Simulation summary

Q: What does DD-PBE0 give for Cu substituting for Zn in Mg2ZnSSe2 (Cmc21) (1 in 8)?
A: The calculated widest band gap in the vicinity of the Fermi level is 2.226 eV, the M$_{tot}$ per cell is 1 μB and the maximum site-projected spin moment is 0.474 μB.

Task: estimate the MACE-MPA-0 (machine-learned potential) result for Sr$_{12}$AgPt$_3$ (R-3).
Answer: cell volume per atom 43.9 A^3/atom

Task: estimate the DFT-PBEsol result for the (11-20) facet of SrZn$_2$P$_2$ (P-3m1) (8.1 Å thick film).
Answer: ionization energy 3.90 eV
In experiments on SrZn2P2 (P-3m1), the ionisation energy is 5 eV (powder, photoelectron yield spectroscopy).

Task: estimate the DFT-r2SCAN result for a neutral Si vacancy (next to 2 C) in GeSiC (Cm) (supercell size: 36 atoms).
Answer: electronic density of states near the Fermi level (within about 0.4 eV) 0.176 states/eV per atom

Q: What does PET-OMat-S (machine-learned potential) give for Ni3CuAl2 (P4/mmm)?
A: The cell volume per atom is 11.7 A^3/atom.

Task: estimate the DFT (LDA) result for a Si-for-P substitution in Zn$_2$PBr (I-42d) (sublattice concentration 1/10).
Answer: M$_{tot}$ per cell 1 μB and maximum site-projected spin moment 0.404 μB

Task: estimate the DFT-PBEsol result for a N-for-Se substitution (site 1 of 5) in a sheet of Hf$_3$TiS$_3$Se$_5$ (sublattice concentration 1/15).
Answer: calculated widest band gap in the vicinity of the Fermi level 0.283 eV and calculated ε(lowest unoccupied) − ε(highest occupied) 0.000 eV

Task: estimate the SevenNet-0 (machine-learned potential) result for Zr$_3$NbBi (C2/m) (remark: doubtful: it relaxed to a cell whose proportions differ from the given one's by over 8%).
Answer: cell volume per atom 23.3 A^3/atom

Task: estimate the TPSSh result for a neutral W vacancy (next to 3 S and 3 Se) in W$_3$MoS$_6$Se$_2$ (P-6m2) (supercell size: 36 atoms) (remark: doubtful).
Answer: calculated ε(lowest unoccupied) − ε(highest occupied) 0.000 eV, M$_{tot}$ per cell 0.500 μB and maximum site-projected spin moment 0.112 μB

Task: estimate the DFT-HSE06 result for TiAuAl (P6$_3$/mmc).
Answer: electronic density of states near the Fermi level (within about 0.2 eV) 0.567 states/eV per atom

Task: estimate the DFT-r2SCAN result for Ga$_3$NPSb (Cm).
Answer: electronic density of states near the Fermi level (within about 0.2 eV) 0.099 states/eV per atom

Task: estimate the DFT-r2SCAN result for a Zr-for-Mg substitution (4-fold site) in Mg$_2$SiO$_4$ (Cmc2$_1$) (sublattice concentration 1/12).
Answer: lattice parameter along the a axis 2.789 Å, cell length b 9.511 Å, unit cell dimension c 9.446 Å, ⟨d⟩ from the doped site to its 4 NNs 2.247 Å and relative variation of the volume per atom 3.213 %

Q: What does DFT-HSE06 give for Ba substituting for Rb in RbTlBr3 (R-3) (1 in 6) (remark: doubtful)?
A: The M$_{tot}$ per cell is 0.500 μB and the maximum site-projected spin moment is 0.149 μB.

Task: estimate the DFT-PBEsol result for NaO$_3$ (Imm2).
Answer: cell volume per atom 12.7 A^3/atom
In experiments on it, the volume is 13.33 Å³/atom (diffraction).

Task: estimate the PET-OMat-S (machine-learned potential) result for a neutral Ir vacancy (site 1 of 2) in MnIr3 (I4/mmm) (32-atom cell, Mn-rich).
Answer: defect formation enthalpy ΔH$_f$ 2.11 eV

Q: What does PET-MAD-S 1.6 (machine-learned potential) give for Fr$_3$As (P6$_3$/mmc)?
A: The formation enthalpy is -0.24 eV atom⁻¹.

Q: What does PET-OMat-S (machine-learned potential) give for a neutral Mn vacancy (site 4 of 5) in Mn$_{14}$FeCo (P4/mmm) (supercell size: 32 atoms, reference: pure elements) (remark: doubtful: it relaxed to a cell whose proportions differ from the given one's by over 8%)?
A: The defect formation enthalpy ΔH$_f$ is 2.53 eV.

Task: estimate the DFT-PBEsol result for a neutral Mg vacancy (next to 9 Mg and 3 Y) in Mg5Y (R32) (24-atom cell, Mg-rich).
Answer: defect formation enthalpy ΔH$_f$ 1.19 eV

Q: What does rVV10 give for the (0001) surface of Pd (R-3m) (6.8 Å film)?
A: The work function is 5.56 eV.
In experiments on Pd (Fm-3m), the work function is 5 eV (polycrystal, preferred literature value).

Q: What does DFT-PBEsol give for rock-salt PbSe (Fm-3m)?
A: The compression modulus is 54 GPa.
In experiments on PbSe (Fm-3m), the bulk modulus is 54 GPa (cubic, from elastic constants).

Task: estimate the DFT-HSE06 result for Zr substituting for Ta in TaMnGe (P-62m) (1 in 9).
Answer: electronic density of states near the Fermi level (within about 0.4 eV) 0.327 states/eV per atom, spin polarisation near the Fermi level 25.19 %, M$_{tot}$ per cell 27.99 μB and maximum site-projected spin moment 3.604 μB

Q: What does r²SCAN+rVV10 give for a Br-for-Se substitution (next to 3 As) in Sn$_2$As$_2$Se$_5$ (P-3m1) (sublattice concentration 1/20) (remark: doubtful: the cells may differ in a second way, such as a distortion that only some of them made, so their differences needn't come from the stated change)?
A: The unit cell dimension c is 16.96 Å and the relative variation of the volume per atom is 4.842 %.

Q: What does DFT-PBEsol give for the (001) surface of FeSb2 (Pnnm) (7.8 Å film) (remark: doubtful)?
A: The γ$_{surf}$ is 1.30 J/m2.

Task: estimate the HISS result for La$_3$Pt$_4$Ga$_4$ (C2/m).
Answer: electronic density of states near the Fermi level (within about 0.4 eV) 0.382 states/eV per atom

Q: What does DFT-r2SCAN give for an Y-for-Ca substitution in CaMg$_3$O$_4$ (Cmmm) (sublattice concentration 1/6)?
A: The lattice parameter along the a axis is 6.235 Å, the cell length b is 8.794 Å, the unit cell dimension c is 3.108 Å, the ⟨d⟩ from the doped site to its 6 NNs is 2.250 Å and the relative variation of the volume per atom is 1.830 %.

Task: estimate the DFT-PBEsol result for Ti$_5$In$_{11}$ (P4mm).
Answer: electronic density of states near the Fermi level (within about 0.4 eV) 0.571 states/eV per atom

Task: estimate the DFT-PBEsol result for a 2D slab of HMnCl$_3$.
Answer: EA 4.32 eV

Task: estimate the DFT-r2SCAN result for U$_2$Ru$_2$Sn (P4/mbm).
Answer: electronic density of states near the Fermi level (within about 0.2 eV) 1.315 states/eV per atom

Task: estimate the DFT-PBEsol result for a N-for-O substitution in LuGaB$_2$O$_6$ (R-3) (16.7% N substitution).
Answer: M$_{tot}$ per cell 1 μB and maximum site-projected spin moment 0.460 μB

Task: estimate the DFT-HSE06 result for an I-for-Te substitution (next to 3 In, 2 Pb and 1 Th) in ThIn$_2$PbTe$_4$ (P2/m) (sublattice concentration 1/16) (remark: doubtful: a hybrid seldom loses a moment, so this one has probably kept a false state from its start).
Answer: calculated widest band gap in the vicinity of the Fermi level 0.817 eV, calculated ε(lowest unoccupied) − ε(highest occupied) 0.000 eV, M$_{tot}$ per cell 0.000 μB and maximum site-projected spin moment 0.000 μB

Task: estimate the DFT-r2SCAN result for the (100) surface of Ru2NiCuAl4 (I4mm) (4.0 Å film).
Answer: γ$_{surf}$ 2.12 J/m2

Q: What does DFT (LDA) give for Li5AgV2S6Se2 (Cm)?
A: The calculated bandgap is 1.28 eV.